PBE gives TiZrPb2O6 (P4mm, no. 99) ((001) plane strained biaxially by -1%) a unit-cell edge length a of 5.604 angstrom, a lattice parameter c of 4.608 angstrom, a theoretical density of 7.453 g cm⁻³, a mean nearest-neighbour distance of 2.033 angstrom, a minimum first-shell coordination distance d_min of O of 1.740 angstrom and a longest O–neighbour distance in the first coordination sphere of 2.099 angstrom.
PBE gives NiCoO2 (R-3m, no. 166) ((0001) plane strained biaxially by -1.2%) a unit-cell edge length a of 2.877 angstrom, a lattice parameter c of 15.35 angstrom, a theoretical density of 6.775 g cm⁻³, a mean nearest-neighbour distance of 2.089 angstrom, a minimum first-shell coordination distance d_min of Co of 2.112 angstrom and a longest Co–neighbour distance in the first coordination sphere of 2.112 angstrom.
r²SCAN predicts that LuYSi2O7 (C2, no. 5) has a conduction-band effective mass of 0.51 m_0.
PBE gives Al2In2As2SbP (P1, no. 1) a unit-cell edge length a of 4.246 angstrom, a b of 6.018 angstrom, a lattice parameter c of 8.508 angstrom, a theoretical density of 4.478 g cm⁻³ and a mean nearest-neighbour distance of 2.524 angstrom.
MACE-MPA-0 (machine-learned potential) predicts that NiIr5Ti4 (P4/mmm, no. 123) has a lowest ω_opt(Γ) (< 0 if imaginary) of 45.02 cm-1.
PBEsol predicts that AgO (P42/mmc) (-0.8% biaxial strain in the (001) plane) has an atomic volume of 14.1 A^3/atom. Measurements on unstrained AgO (C2/c) find a volume of 13.33 Å³/atom (diffraction).
PBE predicts that FeHgBa2S4 (P4/mmm, no. 123) ((110) plane strained biaxially by +1%) has a DOS at EF of 0.323 states/eV per atom, a DOS spin polarization near EF of -77.10 % and a highest spin moment of any atom of 2.868 μ_B.
PBE+D4 gives InAgSe (Pmmm) (at 15 GPa) an atomic volume of 22.1 A^3/atom.
HSE06@PBE predicts that B2NAs (Pmm2, no. 25) has a computed bandgap energy of 1.36 eV.
PBEsol predicts that SnGeSi2O8 (C2, no. 5) (+1.6% [100] uniaxial strain) has a computed bandgap energy of 3.37 eV.
MACE-MPA-0 (machine-learned potential) predicts that Zn2Li4SiGeO8 (Pm, no. 6) has a K0 of 87 GPa.
PET-OMat-S (machine-learned potential) gives CdPb2As2 (Cmc21, no. 36) (applied [100]–[001] shear of +1.5%) a strain energy per atom of 0.302 meV/atom and a shear component of the stress tensor of 0.217 GPa.
mBJ predicts that Co2MgO3 (P3m1, no. 156) has a conduction-band effective mass of 0.40 m_0.
r²SCAN gives Sn2NaAs2 (R-3m, no. 166) ((0001) plane strained biaxially by +0.75%) a computed bandgap energy of 0.00 eV. Experimentally, unstrained Sn2NaAs2 (R-3m) has a band gap of 0 eV (a metal, no gap).
AM05 gives PNbSe4 (Cmmm) an E_form of -0.18 eV atom⁻¹.
revTPSS gives WMoB (P3m1) (on the lattice of WMoC) a near-Fermi-level density of states (DOS, window half-width ≈ 0.2 eV) of 0.381 states/eV per atom and a mean magnitude of the group velocity on the Fermi surface of 6.023 10⁵ m/s.
PET-OMAD-S (machine-learned potential) gives VNbTaN3 (P3m1, no. 156) (-1% [1-100] uniaxial strain) a strain energy per atom of 1.491 meV/atom and a longitudinal stress in uniaxial tension (+) or compression (−) of -4.920 GPa.
PET-OMat-S (machine-learned potential) gives ordered GaP0.2As0.8 (I-4, no. 82) a shear modulus (VRH average) of 40.21 GPa, an isotropic Young's modulus in the Voigt–Reuss–Hill (VRH) scheme of 99.45 GPa, an elastic stiffness coefficient c11 of 108.6 GPa, an elastic stiffness coefficient c12 of 35.92 GPa, an elastic stiffness coefficient c13 of 44.31 GPa and an elastic stiffness coefficient c33 of 100.3 GPa.
PBE predicts that CdZnSeTe (R3m) (-3.6% biaxial strain in the (10-10) plane) has a strain energy per atom of 19.39 meV/atom and a mean biaxial stress (tension positive) of -2.923 GPa.
PBE predicts that SnZn4GeSi2N8 (P1, no. 1) has a theoretical density of 5.534 g cm⁻³, a mean nearest-neighbour distance of 1.869 angstrom, a unit-cell edge length a of 5.232 angstrom, a b of 5.480 angstrom, a lattice parameter c of 6.500 angstrom and an average distance from the Sn site to its 4 nearest neighbors of 2.052 angstrom.
vdW-DF2 gives NbW2VS8 (P3m1, no. 156) ((0001) plane strained biaxially by +0.75%) (remark: doubtful: the average over energy may be far from the value at the Fermi level itself, and can even change the other way) a near-Fermi-level density of states (DOS, window half-width ≈ 0.4 eV) of 0.297 states/eV per atom and a DOS spin polarization near EF of -14.69 %.
SevenNet-0 (machine-learned potential) gives InGa2AlSb4 (Pmm2) an atomic volume of 31.7 A^3/atom.
PBE predicts that Tl2Ba2CuO6 (I4/mmm) (+4.5% uniaxial strain along [110]) has a unit-cell edge length a of 3.975 angstrom, a lattice parameter c of 23.52 angstrom, a theoretical density of 7.546 g cm⁻³, a mean nearest-neighbour distance of 2.146 angstrom, a minimum first-shell coordination distance d_min of Cu of 1.987 angstrom and a longest Cu–neighbour distance in the first coordination sphere of 1.987 angstrom. In experiments on unstrained Tl2Ba2CuO6 (I4/mmm), the density is 8.06 g/cm³. In experiments on unstrained Tl2Ba2CuO6 (tetragonal Tl-2201, I4/mmm), a = 3.866, c = 23.239 Å (single crystal, 298 K, single-crystal x-ray diffraction).
PBEsol predicts that InCe3 (Pm-3m, no. 221) (ε_biax = +1.5% in the (110) plane, all other strains zero) has a mean nearest-neighbour distance of 3.320 angstrom, a minimum first-shell coordination distance d_min of In of 3.320 angstrom and a longest In–neighbour distance in the first coordination sphere of 3.370 angstrom.